DFT results

Q: What does DFT-r2SCAN give for CdHgZnSe3 [Imm2]?
A: The formation energy from the elements is -0.60 eV/atom.

Task: estimate the SOGGA result for KAgN2S6 [R3m].
Answer: formation energy from the elements 0.28 eV/atom

Q: What does DFT-PBEsol give for BaMgAu2Al2 [P-3m1]?
A: The density of states within about 0.2 eV of the Fermi energy is 0.448 states/eV per atom, the polycrystalline shear modulus in the Voigt-Reuss-Hill approximation is 31.72 GPa, the modulus of elasticity (Hill average) is 81.86 GPa, the single-crystal elastic constant C11 is 135.9 GPa, the single-crystal elastic constant C12 is 57.82 GPa and the single-crystal elastic constant C13 is 30.25 GPa.

Q: What does DFT-PBEsol give for TiZr2N3 [P6_3/mmc]?
A: The formation energy from the elements is -1.70 eV/atom.

Q: What does rSCAN give for WP4 [C2/m]?
A: The calculated energy gap is 0.00 eV.

In the lab, unstrained Li2O (Fm-3m) shows a volume of 8.19 Å³/atom (diffraction).
Q: What does DFT-r2SCAN give for Li2O [Fm-3m] ((110)-plane biaxial strain: +0.8%)?
A: The V/N is 8.1 Å3/atom.

Task: estimate the MACE-MPA-0+D3(BJ) (machine-learned potential) result for ZrSn2S4Se2 [P3m1] (remark: without LO-TO splitting).
Answer: top zone-centre optical mode 336 cm-1

Task: estimate the DFT-HSE06 result for V2IrRh5 [I4/mmm].
Answer: density of states within about 0.4 eV of the Fermi energy 0.408 states/eV per atom, polycrystalline shear modulus in the Voigt-Reuss-Hill approximation 198.3 GPa, modulus of elasticity (Hill average) 489.9 GPa, highest Gamma-point phonon wavenumber of the calculated cell 294.2 cm-1, ΔE_mix vs. Pm-3m VIr3 and Pm-3m VRh3 -4.559 meV/atom and VRH Poisson's ratio 0.235

Q: What does DFT-PBEsol give for Cu2ZnSnS4 [I-42m] (+3% uniaxial strain along [100], other dimensions held)?
A: The energy difference ΔE with respect to the unstrained lattice is 5.487 meV/atom and the tension-positive uniaxial stress is 2.988 GPa.

Task: estimate the PET-OMat-S (machine-learned potential) result for Zn2LaS3 [P-3m1] (remark: doubtful: it relaxed to a cell whose proportions differ from the given one's by over 8%; without LO-TO splitting).
Answer: top zone-centre optical mode 238 cm-1

Q: What does DFT (LDA) give for ordered Na0.5Li0.5Br [P4/mmm]?
A: The ΔE_mix vs. Fm-3m NaBr and Fm-3m LiBr is 32.01 meV/atom.

Q: What does mTASK give for Mg2CdHg4Te7 [R3m]?
A: The CBM effective mass is 0.06 m0.

Task: estimate the DFT-PBEsol result for ZrTi2O [Cmmm].
Answer: V/N 14.4 Å3/atom

Q: What does DFT-HSE06 give for La2AuZnSi2 [P-6m2]?
A: The formation energy from the elements is -0.80 eV/atom.

Task: estimate the PET-OMat-S (machine-learned potential) result for Fe4Ga3 [I4/mmm].
Answer: wavenumber of the lowest-lying optical phonon at the Brillouin zone centre (negative if imaginary) 99.71 cm-1

Q: What does HISS give for Mg2ZnCu2O5 [Imm2] (on the lattice of Mg2ZnCd2O5)?
A: The magnetic moment is 0.20 μ_B/atom.

Task: estimate the DFT-PBEsol result for Ti2CN [Pmma].
Answer: intrinsic resistivity at 300 K 31.1 micro-ohm cm

When unstrained Fe3Pt (Cu3Au (L1_2) type, ordered, Pm-3m) is measured, the saturation moment per atom is 2.2 μB (extrapolated to 0 K, magnetization).
Task: estimate the DFT (LDA) result for L12-ordered Fe3Pt (+3% (111) biaxial strain, out-of-plane dimension fixed).
Answer: magnetic moment 1.17 μ_B/atom

Q: What does DFT-HSE06 give for NbVN2 [Pmc2_1]?
A: The density of states within about 0.2 eV of the Fermi energy is 0.046 states/eV per atom.

Task: estimate the DFT-r2SCAN result for SrSnF6 [P312] (applied [11-20]–[1-100] shear of +5.4%).
Answer: energy difference ΔE with respect to the unstrained lattice 0.904 meV/atom and τ 0.318 GPa

Q: What does PET-OMat-S+D3(BJ) (machine-learned potential) give for SbS [P-3m1] (applied [11-20]–[0001] shear of +1.5%)?
A: The energy difference ΔE with respect to the unstrained lattice is 0.363 meV/atom and the τ is 0.302 GPa.

Task: estimate the PET-OMAD-S (machine-learned potential) result for MgAuSb [F-43m].
Answer: polycrystalline shear modulus in the Voigt-Reuss-Hill approximation 22.73 GPa, modulus of elasticity (Hill average) 61.56 GPa, single-crystal elastic constant C11 91.29 GPa, single-crystal elastic constant C12 59.91 GPa, single-crystal elastic constant C44 29.14 GPa and highest Gamma-point phonon wavenumber of the calculated cell 209.1 cm-1

When SnSe (Fm-3m) is measured, the volume is 27.27 Å³/atom (diffraction).
Q: What does PET-OMAD-S (machine-learned potential) give for rock-salt SnSe [Fm-3m]?
A: The V/N is 26.3 Å3/atom.

Task: estimate the HISS result for GaBr2I [P6_3/mmc] ((11-20)-plane biaxial strain: -0.5%).
Answer: calculated lowest direct bandgap 2.375 eV

Q: What does PET-OMat-S (machine-learned potential) give for RbYS2 [P6_3/mmc] (remark: without LO-TO splitting)?
A: The top zone-centre optical mode is 300 cm-1.

As measured, unstrained HgS (α (cinnabar, hexagonal), P3121) has a band gap of 2.0 eV.
Task: estimate the HSE06+D3(BJ) result for cinnabar (HgS) [P3_221] (uniaxially strained by +0.75% along [0001]).
Answer: calculated energy gap 2.27 eV

Experimentally, unstrained Pt (Fm-3m) has a plasma energy of 5.15 eV (Drude fit by eye to infrared optical constants) and a plasma energy of 6.6 eV (300 K, infrared Drude fit). Experimentally, unstrained Pt (fcc, Fm-3m) has a plasma energy of 5.15 eV (optical).
Q: What does DFT-r2SCAN give for fcc Pt (uniaxially strained by +2% along [001])?
A: The density of states within about 0.2 eV of the Fermi energy is 1.750 states/eV per atom, the average Fermi velocity is 4.333 10⁵ m/s, the directionally averaged bare plasma frequency is 8.883 eV, the ħω_p,ab is 8.880 eV, the intraband plasma energy for polarisation parallel to the c axis is 8.888 eV and the ρ_0λ averaged over transport directions is 3.642 10⁻¹⁶ Ω m².

Q: What does DFT-PBEsol give for HfGe3O8 [Pm]?
A: The mean distance between the germanium site and the 5 closest atoms is 1.853 Å.

Q: What does DFT-PBEsol give for CsLiPbF6 [P312]?
A: The single-crystal elastic constant C33 is 33.55 GPa, the single-crystal elastic constant C44 is 10.34 GPa, the VRH Poisson's ratio is 0.317, the longitudinal acoustic velocity (polycrystalline average) is 2.816 km/s, the transverse elastic wave velocity in the polycrystal is 1.457 km/s and the Debye temperature from elastic constants is 181.6 K.

Q: What does DFT-HSE06 give for GaSn3C3N [Pm]?
A: The calculated energy gap is 1.42 eV.

Task: estimate the PET-OMat-S (machine-learned potential) result for ZrTiVN3 [P312].
Answer: V/N 10.5 Å3/atom

Task: estimate the DFT-HSE06 result for CaIrFeGe2 [F222].
Answer: density of states within about 0.4 eV of the Fermi energy 0.307 states/eV per atom, electron spin polarization in an energy window around E_F 20.97 % and maximum atom-resolved spin moment 3.247 μB